Simulation summary

PW91 gives a neutral Sn-on-Ti antisite (next to 6 N) in Ti2SnCN2 (space group P3m1) (24-atom cell) a density of states within about 0.4 eV of the Fermi level of 0.285 states/eV per atom.
DFT (PBEsol) gives a MoAlB MAB phase(001) slab (4.6-Å-thick slab) a density of states within about 0.2 eV of the Fermi level of 0.664 states/eV per atom.
DFT (PBE) predicts that LuScSi2O7 (space group C2) has a mean distance from Si to its 4 nearest neighbours of 1.644 Å.
r2SCAN meta-GGA gives the (100) surface of perovskite BaZrS3 (space group Pnma) (3.5 Å film) an electron affinity of 3.99 eV.
DFT (PBEsol) gives a Te_Pb^{0} center in ordered PbS0.5Te0.5 (space group No. 166) (28-site supercell, all Δμ = 0 relative to the elemental phases) a defect formation energy of 1.87 eV.
DFT (PBEsol) predicts that a neutral Ga vacancy in GaNbC2 (space group P63mc) (32-atom cell) has a mean outward shift of the defect site's first shell of neighbours of 0.132 Å and a largest shift of a host atom of 0.196 Å.
DFT (PBEsol) gives ordered InP0.8Sb0.2 (space group No. 82) a theoretical widest gap near the Fermi level of 0.315 eV and a theoretical gap between filled and empty levels of 0.315 eV.
DFT-LDA predicts that WMoO6 (space group Pm) (remark: doubtful: it includes the strain energy of another functional's geometry) has an energy of formation of -2.27 eV/atom.
MS2 predicts that a V_Ge^{0} center in beta-Ge3N4 (28-atom supercell) (remark: doubtful) has a theoretical widest gap near the Fermi level of 0.560 eV.
RPBE gives LuSF (space group R-3m) a theoretical widest gap near the Fermi level of 2.401 eV and a theoretical gap between filled and empty levels of 2.401 eV.
r2SCAN meta-GGA gives an In2NP(11-20) slab (space group No. 160) (5.7-Å-thick slab) (remark: doubtful: it includes the strain energy of another functional's geometry) a surface energy of 0.74 J/m2.
DFT (PBE) predicts that a 2D sheet of SnGeH has an electron affinity of 4.62 eV.
HSEsol predicts that Al6C3SeS2 (space group P31m) has a theoretical band gap of 2.47 eV.
MS2 gives a Se_i^{0} center in TaWSSe3 (space group No. 156) (24-atom supercell) a density of states within about 0.4 eV of the Fermi level of 0.143 states/eV per atom.
DFT (PBEsol) gives wolframite-type MnWO4 a volume of 11.2 Å³/atom. In the lab, it shows a volume of 11.58 Å³/atom (diffraction).
DFT-LDA gives ScTe (space group No. 194) a density of states within about 0.4 eV of the Fermi level of 0.594 states/eV per atom.